DFT results

According to MACE-MPA-0 (machine-learned potential), Mg3Se2S (Cmc21) has a bulk modulus B_0 of 48 GPa. According to rev-vdW-DF2, ordered WS1.5Se0.5 (Cm) has a ΔE_f of -0.92 eV per atom. At the PBE+D3 level, the (110) rutile-type SiO2 surface (6.0-Å-thick slab) shows a computed E_g^dir of 4.003 eV. As measured, bulk SiO2 (P42/mnm) has an optical gap of 8.75 eV (single crystal, 290 K, optical absorption threshold). According to LDA, the (0001) ordered Sn0.5Ge0.5 surface (R-3m) (hydrogen-terminated film, 21.2 Å thick) has an electron affinity χ of 4.62 eV. At the PBEsol level, a F-on-O substitution (site 1 of 4) in Mg4TiSiO8 (P3m1) (with 12.5% fluorine) shows an a of 5.978 angstrom, a c-axis length of 5.012 angstrom, an average of the 4 shortest interatomic distances from the doping site of 2.008 angstrom and a relative change in volume per atom of 1.796 %. According to LDA, a sheet of GaSe (P-6m2) (N = 2 layers) has a computed E_g^dir of 1.365 eV. Experiment gives bulk GaSe (2H epsilon layered hexagonal, P-6m2) a smallest direct gap of 2.02 eV (300 K, optical absorption). According to SevenNet-0 (machine-learned potential), the (010) surface of BaPd2SbBi (Pmm2) (12.2 Å film) has a surface energy σ of 0.43 J/m^2. At the HSE06@PBE level, the (010) AlBN2 surface (Cm) (5.4-Å-thick slab) shows an ionization energy of 5.92 eV. At the PBEsol level, the (100) ordered Sc0.8In0.2N surface (C2/m) (18.4-Å-thick slab) shows an average nearest-neighbor distance of 2.146 angstrom, a film thickness (nucleus to nucleus) of 17.07 angstrom and a closest atom–atom distance of 1.997 angstrom. According to PBEsol, the (11-20) PdTeSe surface (P3m1) (3.9-Å-thick slab) has an average nearest-neighbor distance of 2.516 angstrom, a film thickness (nucleus to nucleus) of 2.827 angstrom and a closest atom–atom distance of 2.511 angstrom. At the AM05 level, the (001) Au2Ni3Sn2 surface (C2/m) (10.0-Å-thick slab) shows an E_vac − E_F of 4.16 eV. At the r2SCAN+D3(BJ)-ATM level, the (100) surface of Ga3PAs2 (Imm2) (6.0 Å film) (remark: doubtful: it includes the strain energy of another functional's geometry) shows a surface energy σ of 0.93 J/m^2. At the LDA level, the (11-20) Ge3C surface (R3m) (7.1-Å-thick slab) shows an E_vac − E_F of 4.51 eV. At the PBEsol level, the (100) GaNO4 surface (I-4) (6.8-Å-thick slab) shows an electron affinity χ of 4.67 eV. According to HSE06@PBE, HgMg2SeTe2 (Imm2) has a computed E_g^dir of 1.774 eV. At the PBEsol level, neutral antisite Mo on the W sublattice (next to 4 Mo and 4 W) in ordered W0.375Mo0.625 (C2/m) (32-atom supercell, Mo-rich conditions) shows a ΔE_f of -0.03 eV. At the CHGNet 0.3.0 (machine-learned potential) level, orthorhombic PtSi shows a mean atomic volume of 15.6 Å^3/atom. In the lab, it shows a volume of 14.79 Å³/atom (diffraction). At the AM05 level, the (110) thortveitite-type Sc2Si2O7 surface (15.1-Å-thick slab) shows an ionization energy of 7.04 eV. At the rSCAN level, the (11-20) GeSi2 surface (P3m1) (hydrogen-terminated film, 3.9 Å thick) shows an electron affinity χ of 2.85 eV. According to PBE, the (001) TiO2 surface (Pnma) (4.5-Å-thick slab) (remark: doubtful: it includes the strain energy of another functional's geometry) has a surface energy σ of 0.65 J/m^2. Experiment gives TiO2 (rutile, P42/mnm) a mean surface energy of 2.2 J/m² (anhydrous surface). At the SevenNet-0 (machine-learned potential) level, GeSnO4 (Pmmm) shows a polycrystalline shear modulus in the Voigt-Reuss-Hill approximation of 93.07 GPa and a Young's modulus (Voigt–Reuss–Hill average) of 240.0 GPa. According to r2SCAN+rVV10, a sheet of ScSb3Te6 (remark: doubtful: it includes the strain energy of another functional's geometry) has a mixing energy relative to isostructural Sc2Te3 and Sb2Te3 sheets of -4.264 meV atom⁻¹. According to PBE, TiVO4 (I-4m2) has a density of states within about 0.4 eV of the Fermi energy of 0.432 states/eV per atom, a spin polarization near E_F of 92.91 % and a maximum local spin moment of 1.112 μB. According to PBEsol, a neutral Ti vacancy (site 1 of 3) in Ti8Si7Ge (C2/m) (32-atom cell, from the pure elements) has a ΔE_f of 1.63 eV. At the rSCAN level, a (100) film of ScIn3Te4 (thickness ≈ 8 Å) shows an ionization energy of 5.20 eV. According to PBEsol, the (100) RuVO4 surface (Cmmm) (6.5-Å-thick slab) has a density of states within about 0.2 eV of the Fermi energy of 0.468 states/eV per atom. At the r2SCAN+D3(BJ) level, a sheet of ordered GaTe0.25Se0.75 (P2/m) (1-layer) shows a ΔE_f of -0.55 eV per atom. At the PBE level, the (11-20) GeSiCSn surface (P3m1) (7.4-Å-thick slab) shows an ionization energy of 4.64 eV. At the RPBE level, a sheet of ordered MoSe0.5S1.5 shows a directionally averaged hole effective mass (harmonic mean) of 0.600 m₀. According to r²SCAN, In3Ga4P5As2 (Cm) has a ΔE_f of -0.42 eV per atom. According to HSE06@PBE, Be10ZnCdO12 (P1) has a computed E_g of 5.03 eV. According to PBEsol, a Cd-on-Zn substitution (site 1 of 2) in 4H-ZnS (1-in-16 replacement) (remark: doubtful: it includes the strain energy of another functional's geometry) has a ΔE_sub of 0.56 eV.